{"formula": "cubic MgZrIrIn", "sg": "F-43m, no. 216", "xc": "HSE06", "computed band gap [eV]": 1.13}
{"formula": "trigonal BaNiZnCl6", "sg": "P312, no. 149", "xc": "LDA", "net magnetic moment [μB per atom]": 0.22}
{"formula": "Ta3Pd2", "sg": "I4/mmm", "case": "on the lattice of V3Pd2", "xc": "HSE06", "computed band gap [eV]": 0.00}
{"formula": "CdZn3S2Se2", "sg": "R3m", "xc": "PBEsol", "elastic Debye temperature [K]": 269.2}
{"formula": "Al5N2P2Sb", "sg": "R3m", "case": "+2.25% uniaxial strain along [11-20]", "xc": "HSE06", "density of states within about 0.2 eV of the Fermi level [states/eV per atom]": 0.128, "uniaxial stress, positive in tension [GPa]": 1.917}
{"formula": "orthorhombic AuZn4", "sg": "Immm, no. 71", "case": "on the lattice of AuAg4", "xc": "PBEsol", "remark": "without LO-TO splitting", "highest zone-center phonon frequency [cm⁻¹]": 119}
{"formula": "rhombohedral CaLa2Ir", "sg": "R3m, no. 160", "case": "at 2 GPa", "xc": "AM05", "density of states within about 0.2 eV of the Fermi level [states/eV per atom]": 1.082, "mean Fermi velocity [10⁵ m/s]": 2.855}
{"formula": "hexagonal Ta6BSi2", "sg": "P-62m, no. 189", "xc": "MACE-MPA-0 (machine-learned potential)", "formation energy [eV per atom]": -0.53}
{"formula": "NaBaNb2O6", "sg": "P4/mmm", "xc": "r2SCAN+SOC", "volume [Å³ per atom]": 13.1}
{"formula": "hexagonal-diamond germanium", "sg": "P63/mmc, no. 194", "xc": "MACE-MPA-0 (machine-learned potential)", "volume [Å³ per atom]": 23.6, "measured": "Ge (Fd-3m): volume = 22.63 Å³/atom (298 K, diffraction)"}
{"formula": "orthorhombic magnesium orthogermanate (Mg2GeO4)", "sg": "Imma, no. 74", "xc": "optPBE-vdW", "mean electron effective mass [electron masses]": 0.37}
{"formula": "tetragonal K2NaOI", "sg": "P4/mmm, no. 123", "xc": "r²SCAN", "mean electron effective mass [electron masses]": 0.36}
{"formula": "Pb3CdTeS3", "sg": "Pmmm", "xc": "r2SCAN+rVV10+SOC", "remark": "doubtful: the cell and its end members may not have kept one structure", "energy of mixing from Pb3CdS4 and Pb3CdTe4 in the Pmmm structure [meV/atom]": 64.08}
{"formula": "rhombohedral Mg3MnSe2Te2", "sg": "R3m, no. 160", "xc": "PBEsol+U+SOC", "remark": "not the ground state", "largest spin moment on one atom [μB]": 4.558, "largest orbital moment on one atom, in size [μB]": 0.010}
{"formula": "Cd3Hg2Se5", "sg": "I-4m2", "xc": "r2SCAN+SOC", "volume [Å³ per atom]": 29.0}
{"formula": "tetragonal Zn2SnSe4", "sg": "I-4, no. 82", "xc": "PBEsol", "remark": "doubtful", "static dielectric constant": 12.1}